Task: estimate the r2SCAN+rVV10 result for CsSc10Te12 (P2/m).
Answer: volume per atom 29.7 Å3/atom

Task: estimate the r2SCAN+rVV10 result for RuC (F-43m).
Answer: volume per atom 11.6 Å3/atom

Q: What does r2SCAN+rVV10 give for WBa6H6O6 (R-3)?
A: The volume per atom is 18.7 Å3/atom.

Q: What does r2SCAN+rVV10 give for MnP-type PtGe (Pnma)?
A: The volume per atom is 16.2 Å3/atom.
Experimentally, it has a volume of 16.14 Å³/atom (diffraction).

Task: estimate the GGA-PBEsol result for Ti2Ge3N (P63/mmc).
Answer: volume per atom 14.7 Å3/atom

Task: estimate the GGA-PBEsol result for WZr3Sc4N8 (R-3m).
Answer: volume per atom 11.1 Å3/atom

Task: estimate the r2SCAN+rVV10 result for Ba7Cu2Bi (P3m1).
Answer: volume per atom 51.4 Å3/atom

Task: estimate the r²SCAN result for Al23GdSi6O48 (Pm).
Answer: volume per atom 9.8 Å3/atom